## fcc aluminum
LDA results
volume: 16 Å³/atom
observed: volume 16.60 Å³/atom (diffraction)

## ordered W0.5Mo0.5Te2, freestanding sheet
RPBE results
ionization energy: 4.7 eV

## LaScSi2O7 (C2), +2.4% biaxial strain in the (010) plane, other dimensions held
GGA-PBEsol results
mean electron mass: 2.39 m_e

## GeSSe, sheet, on the lattice of SnSSe
BLYP+SOC results
remark: doubtful
ionization energy: 6.0 eV